## trigonal Ga$_{5}$AlAs$_{6}$ (gallium aluminum arsenide) in P3m1, under uniaxial strain of +1.6% in the [1-100] direction
PET-OMAD-S (machine-learned potential) results
atomic volume: 22.9 A^3/atom

## Cs3KAg2Sb2 in Pm
PBE results
lowest zone-center optical phonon frequency (negative if imaginary): 33.88 cm⁻¹

## W3ReS4Se4 in #156, (0001) in-plane biaxial strain of -1%
r²SCAN+D3(BJ) results
atomic volume: 18.9 A^3/atom

## monoclinic Sn$_{2}$C$_{3}$Si$_{3}$ in Cm, +2.25% uniaxial deformation along [001], cell otherwise fixed
WC results
N(E) within ~0.2 eV of E$_{F}$: 0.159 states/eV per atom

## Sc2O3 in Pna21
HSE06 results
calculated lowest direct bandgap: 6.038 eV
experiment: Sc2O3 (Ia-3): band gap = 6.3 eV

## HfZrS4 in P-3m1, +3% biaxial strain in the (0001) plane
LDA results
remark: without LO-TO splitting
top zone-centre optical mode: 327 cm⁻¹

## monoclinic Ge$_{4}$SSe$_{2}$Te in Pm, (001) plane strained biaxially by +2%, remaining dimensions unchanged
rev-vdW-DF2 results
m$_{e}$*: 0.24 m₀

## trigonal In$_{2}$GaAlAs$_{4}$ (indium gallium aluminum arsenide) in P3m1
PBE results
atomic volume: 26.6 A^3/atom

## L21 Cu$_{2}$CoSn, P = 4 GPa
LDA (VWN) results
N(E) within ~0.2 eV of E$_{F}$: 0.801 states/eV per atom
⟨v$_{F}$⟩: 3.952 10⁵ m/s
spin polarization ratio near the Fermi energy: -34.23 %
highest spin magnetic moment among all atomic sites: 0.621 μB

## monoclinic Cu$_{4}$In$_{3}$AlO$_{8}$ (copper indium aluminum oxide) in P2/m, under uniaxial strain of +1% in the [001] direction
LDA results
m$_{e}$*: 0.47 m₀

## tetragonal Te$_{3}$MoO$_{12}$ in P4/m
HSE06 results
calculated band gap: 2.37 eV

## trigonal GaBN$_{2}$ in P3m1
PBEsol results
incompressibility: 246 GPa

## rhombohedral Al$_{2}$CS in R3m, under uniaxial strain of +1% in the [11-20] direction
PBE results
lowest zone-center optical phonon frequency (negative if imaginary): 148.2 cm⁻¹

## osbornite (TiN)
PET-OMat-S (machine-learned potential) results
E$_{f}$: -1.78 eV per atom
experiment: formation enthalpy = -338 kJ/mol (rock-salt (B1), 293 K)

## cubic PtNiSi (platinum nickel silicide) in F-43m
PBE results
atomic volume: 14.8 A^3/atom

## hexagonal Cu-Sn compound Cu$_{3}$Sn in P6$_{3}$/mmc, -3% (0001) biaxial strain
LDA results
calculated band gap: 0.00 eV
experiment: unstrained Cu3Sn (phase not stated): band gap = 0 eV (a metal, no gap)